{"compound": "Al2O3 (aluminum(III) oxide)", "space_group": "R-3, no. 148", "measured": "Al2O3 (R-3c): Poisson's ratio = 0.26 (FP alumina fiber), longitudinal speed of sound = 10.88 km/s (295 K, Voigt-Reuss-Hill average of measured elastic constants); Al2O3 (phase not stated): transverse speed of sound = 6163 m/s, or 6.163 km/s (ceramic); Al2O3 (sapphire, R-3c): Debye temperature = 1041 K (single crystal)", "method": "PET-OMAD-S (machine-learned potential)", "elastic constant C44 [GPa]": 92.61, "Poisson's ratio (Hill average)": 0.230, "longitudinal speed of sound in a polycrystal [km/s]": 9.858, "transverse speed of sound in a polycrystal [km/s]": 5.840, "elastic Debye temperature [K]": 925.1}